Calculated properties

DFT-PBEsol gives hexagonal Mo$_3$WN$_4$ [P$\bar{6}$m2] a lattice constant a of 2.834 Å and a lattice constant c of 11.33 Å. DFT-PBEsol gives Cl substituting for O (4-fold site) in SrSnO3 [Imma] (16.7% Cl) a lattice constant a of 6.365 Å, a lattice constant b of 8.143 Å, a lattice constant c of 6.129 Å, a mean distance from the doped site to its 2 nearest neighbours of 2.677 Å and a change in volume per atom of 18.55 %. DFT-PBEsol predicts that Ga$_{Ge}$ in monoclinic GeSSe [C2] (1 of 12 replaced) has a lattice constant a of 10.97 Å, a lattice constant b of 5.669 Å, a lattice constant c of 5.507 Å, a mean distance from the doped site to its 4 nearest neighbours of 2.359 Å and a change in volume per atom of -1.496 %. DFT-PBEsol predicts that an atomically thin sheet of Sn$_3$S$_2$Se$_4$ has a lattice constant a of 6.496 Å, a mean distance to the nearest neighbour of 2.637 Å, a height between the outermost atoms of 3.206 Å and a mean distance from Se to its 3 nearest neighbours of 2.698 Å. DFT (r2SCAN) predicts that Zn$_{Li}$ in tetragonal BiLi [P4/mmm] (x_Zn = 12.5%) has a lattice constant a of 3.342 Å, a lattice constant c of 4.270 Å, a mean distance from the doped site to its 12 nearest neighbours of 3.221 Å and a change in volume per atom of 0.850 %. DFT-PBEsol predicts that a (0001)-cut slab of SnFe$_3$ (thickness ≈ 8 Å) has a lattice constant a of 5.352 Å, a mean distance to the nearest neighbour of 2.498 Å and a height between the outermost atoms of 6.964 Å. DFT-PBE gives Ag$_{Cu}$ (5-fold site) in orthorhombic Cu$_2$SrSb$_2$ [Cmme] (1 of 12 replaced) a lattice constant a of 6.511 Å, a lattice constant b of 6.531 Å, a lattice constant c of 10.98 Å, a mean distance from the doped site to its 5 nearest neighbours of 2.843 Å and a change in volume per atom of 1.470 %. DFT-PBE gives MgHgS2 [P4/mmm] a lattice constant a of 3.836 Å, a lattice constant c of 5.441 Å, a density of 5.993 g/cm³, a mean distance to the nearest neighbour of 2.713 Å and a shortest distance between two atoms of 2.713 Å. DFT-PBE gives an atomically thin sheet of TaHfSe$_4$ (-3% in-plane biaxial strain) a lattice constant a of 3.510 Å, a lattice constant b of 6.106 Å and a height between the outermost atoms of 3.349 Å. DFT (r2SCAN) gives Laves phase Bi$_2$K a lattice constant a of 9.498 Å. Experimentally, Bi2K (Fd-3m) has a = 9.501 Å (C15). PBE+D3(BJ) gives monoclinic Bi$_3$AsSe$_6$ [Cm] a lattice constant a of 18.95 Å, a lattice constant b of 4.048 Å, a lattice constant c of 7.053 Å, a density of 7.271 g/cm³, a mean distance to the nearest neighbour of 2.790 Å and a β of the conventional cell of 97.02 °. DFT-PBE gives Si$_{Ga}$ (site 4 of 4) in rhombohedral AlGa$_4$As$_5$ [R3m] (1 of 16 replaced) a lattice constant a of 4.085 Å, a lattice constant c of 49.84 Å, a mean distance from the doped site to its 4 nearest neighbours of 2.442 Å and a change in volume per atom of 0.435 %. DFT-PBEsol predicts that SrCaMg4 [P63mc] has a lattice constant a of 6.310 Å and a lattice constant c of 10.10 Å. DFT-PBE predicts that Nb$_{Ti}$ in C54-TiSi$_2$ (1 of 12 replaced) has a lattice constant a of 4.812 Å, a lattice constant b of 8.272 Å, a lattice constant c of 8.570 Å, a mean distance from the doped site to its 10 nearest neighbours of 2.706 Å and a change in volume per atom of 0.331 %. DFT-PBE gives Cu$_{Ir}$ in fcc Ir [Fm$\bar{3}$m] (1 of 27 replaced) a lattice constant a of 3.867 Å, a mean distance from the doped site to its 12 nearest neighbours of 2.736 Å and a change in volume per atom of -0.409 %. DFT (LDA) predicts that monoclinic AlGa$_5$P$_5$As [Pm] has a lattice constant a of 6.660 Å, a lattice constant b of 3.846 Å, a lattice constant c of 9.419 Å and a β of the conventional cell of 90.00 °. DFT-PBE gives N substituting for O (site 1 of 3) in GeSi2O6 [C2] (4.17% N) a lattice constant a of 8.819 Å, a lattice constant b of 5.015 Å, a lattice constant c of 5.580 Å, a mean distance from the doped site to its 2 nearest neighbours of 1.780 Å and a change in volume per atom of 0.581 %. PBE+D3(BJ) gives hexagonal TiMo$_2$WSe$_8$ [P$\bar{6}$m2] a lattice constant a of 3.316 Å and a lattice constant c of 25.25 Å. DFT-PBE gives a sheet of BiSbSeTe2 a lattice constant a of 4.281 Å, a lattice constant b of 7.428 Å, a mean distance to the nearest neighbour of 3.023 Å, a height between the outermost atoms of 7.231 Å and a mean distance from Bi to its 6 nearest neighbours of 3.080 Å. DFT-PBEsol predicts that In3AlP4 [R3m] has a lattice constant a of 4.081 Å and a lattice constant c of 39.98 Å. DFT-PBEsol gives Ag$_{Cd}$ in rhombohedral HgCdSTe [R3m] (1 of 7 replaced) a lattice constant a of 4.320 Å, a lattice constant c of 21.66 Å, a mean distance from the doped site to its 4 nearest neighbours of 2.630 Å and a change in volume per atom of -1.179 %. DFT-PBE gives delafossite CuRhO2 [R-3m] a lattice constant a of 3.122 Å, a lattice constant c of 17.15 Å, a density of 6.826 g/cm³, a mean distance to the nearest neighbour of 1.906 Å and a shortest distance between two atoms of 1.853 Å. Measurements on CuRhO2 (R-3m) find a = 3.08, c = 17.09 Å. DFT (r2SCAN) predicts that orthorhombic W$_4$GeSi$_7$ [Amm2] has a lattice constant a of 3.227 Å, a lattice constant b of 6.462 Å and a lattice constant c of 15.70 Å. DFT-PBEsol gives Ga$_{Al}$ in MoSi2-type Al$_2$Fe (1 of 18 replaced) a lattice constant a of 2.975 Å, a lattice constant c of 8.454 Å, a mean distance from the doped site to its 14 nearest neighbours of 2.713 Å and a change in volume per atom of 0.039 %.